Simulation summary

With PBEsol, we obtain for a 2D form of vanadium iron iodide (VFeI₆) a calculated VBM–CBM gap of 0.00 eV.
Calculations on GeSc₂Se₂Te₂ (#166) (at 3 GPa) with PBE+D3(BJ) yield a ΔV/V of -8.765 %.
With TPSS, we obtain for antifluorite Be₂C a CBM effective mass of 0.29 mₑ.
With r²SCAN, we obtain for ordered Sc₀.₂₅Al₀.₇₅N (#8) (-1% biaxial strain in the (100) plane) a calculated VBM–CBM gap of 4.10 eV.
With HSE06, we obtain for CsAu (Pm-3m) (-0.75% uniaxial strain along [111]) a calculated VBM–CBM gap of 0.92 eV. As measured, unstrained CsAu (Pm-3m) has an optical gap of 2.5 eV (strong excitonic absorption threshold, weaker absorption at lower energies, optical absorption).
Calculations on Sn5Ge11 (Pm) (+0.8% biaxial strain in the (001) plane) with r²SCAN yield a cell length a of 7.358 Å, a b of 4.247 Å, a unit-cell edge length c of 13.79 Å, a density of 5.365 g cm⁻³, a ⟨dNN⟩ of 2.527 Å and a d_min(Ge–first shell) of 2.447 Å.
Calculations on CsSbNb2O7 (P4/mmm) with PBEsol yield a hole effective mass mh* harmonically averaged over directions of 0.905 mₑ.
With PBEsol, we obtain for alpha-Ga₂O₃ (+1.6% biaxial strain in the (0001) plane) a CBM effective mass of 0.21 mₑ. Measurements on Ga2O3 (alpha (corundum, rhombohedral), R-3c) find an electron mass of 0.316 m_e (film, along c, infrared ellipsometry).
Calculations on polar orthorhombic ZrO₂ with rigid-ion Morse (force field) yield an average volume per atom of 11.4 Å^3/atom. In the lab, it shows a volume of 11.28 Å³/atom (diffraction).
With PBE, we obtain for WTiC (Pna21) an average volume per atom of 12.6 Å^3/atom.
Calculations on FeNiO2 (C2/m) (-0.5% uniaxial strain along [010]) with RPBE yield an average volume per atom of 9.9 Å^3/atom.
With PBE, we obtain for strontium calcium niobium oxide (Sr₃CaNb₂O₉) (#164) a CBM effective mass of 0.78 mₑ.
Calculations on ordered SrHf₀.₅Ti₀.₅O₃ (#25) (+2.25% uniaxial strain along [100]) with MACE-MPA-0 (machine-learned potential) yield an E_strain of 5.216 meV per atom and a uniaxial normal stress (compression negative) of 5.419 GPa.
Calculations on RbCl (Pm-3m) (+2.4% biaxial strain in the (110) plane) with PBEsol (remark: without LO-TO splitting) yield a maximum zone-center phonon frequency (no LO-TO splitting) of 105 cm⁻¹. When RbCl (Fm-3m) is measured, the highest zone-centre phonon is 118 cm⁻¹ (film, far-infrared transmission).
With PET-OMAD-S (machine-learned potential), we obtain for zirconium titanium niobium silicide (ZrTi₂NbSi₈) (#6) (+2% uniaxial strain along [100]) an average volume per atom of 14.8 Å^3/atom.
With PBE, we obtain for CTiO₄ (#141) a density of 3.978 g cm⁻³, a ⟨dNN⟩ of 1.505 Å, a cell length a of 6.280 Å, a unit-cell edge length c of 5.245 Å and a mean distance d_avg of the 6 nearest atoms from the C site of 1.808 Å.
Calculations on GaAlNAs (R3m) (on the lattice of GaAlNP) with PBE (remark: doubtful) yield a mean carrier speed at the Fermi energy of 5.998 10⁵ m/s.
Calculations on lithium molybdenum nickel oxide (Li₂MoNi₃O₈) (#186) with PBE+U yield a ΔHf of -1.62 eV/atom.
Calculations on cubic RuSrO₃ with PBE yield a net spin moment of 0.34 μB per atom. Experiment gives RuSrO3 (orthorhombic perovskite, Pnma) a saturation moment per atom of 0.28 μB.
Calculations on hafnium titanium molybdenum nitride (Hf₂TiMoN₄) (#99) with PBE yield a cell length a of 3.137 Å, a unit-cell edge length c of 8.870 Å, a density of 10.59 g cm⁻³ and a ⟨dNN⟩ of 2.126 Å.
With GFN1-xTB (tight binding), we obtain for GeSi5N8 (I-4) (+0.8% biaxial strain in the (001) plane) a CBM effective mass of 0.93 mₑ.
Calculations on indium lithium oxide (InLiO) (#123) with PBE yield a D(E) averaged from about 0.4 eV below to about 0.4 eV above EF of 0.166 states/eV per atom.
Calculations on tungsten iron copper antimonide (WFeCu₂Sb₂) (#99) (+4.5% uniaxial strain along [110], other dimensions held) with PBE (remark: doubtful: the average over energy may be far from the value at the Fermi level itself, and can even change the other way) yield a D(E) averaged from about 0.4 eV below to about 0.4 eV above EF of 0.725 states/eV per atom.
Calculations on Pt₃Zn₃AlSn intermetallic (#38) (at 6 GPa) with PBE yield a cell length a of 4.172 Å, a b of 7.210 Å, a unit-cell edge length c of 8.156 Å, a density of 12.55 g cm⁻³, a ⟨dNN⟩ of 2.598 Å and a d_min(Pt–first shell) of 2.526 Å.
With GW (G₀W₀@PBEsol), we obtain for GeSe (#186) a calculated minimum direct energy gap of 1.645 eV. In experiments on GeSe (Pnma), the smallest direct gap is 1.15 eV (single crystal, room-temperature absorption).
With MACE-MPA-0 (machine-learned potential), we obtain for Ba₂PSbSe₆ (#225) a ΔHf of -0.78 eV/atom.
With HSE06@PBE, we obtain for Sr3Hf2SnO9 (P4/mmm) (+5.4% shear strain between [110] and [001]) a calculated VBM–CBM gap of 4.26 eV.
With RPBE, we obtain for a sheet of GaS a softest optical mode frequency at q = 0 (negative if unstable) of 70.88 cm⁻¹.
Calculations on ordered Zr₀.₅Ti₀.₅O₂ (#65) (-1.6% biaxial strain in the (100) plane) with rigid-ion Morse (force field) yield a softest optical mode frequency at q = 0 (negative if unstable) of 167.0 cm⁻¹.
Calculations on Na2FeCdAs2 (P-4m2) (spins alternating (100) planes) with PBEsol yield a density of 4.871 g cm⁻³ and a ⟨dNN⟩ of 2.757 Å.
With SevenNet-l3i5+D3(BJ) (machine-learned potential), we obtain for Si₂COS (#9) (-0.8% uniaxial strain along [010]) an E_strain of 0.192 meV per atom and a uniaxial normal stress (compression negative) of -0.498 GPa.
With MACE-MPA-0 (machine-learned potential), we obtain for InGaO3 (R-3) a Voigt–Reuss–Hill shear modulus of 71.67 GPa, a Hill-averaged Young's modulus of 188.7 GPa, a C11 of 289.6 GPa, a C12 of 139.1 GPa, a C13 of 105.0 GPa and a C33 of 269.1 GPa.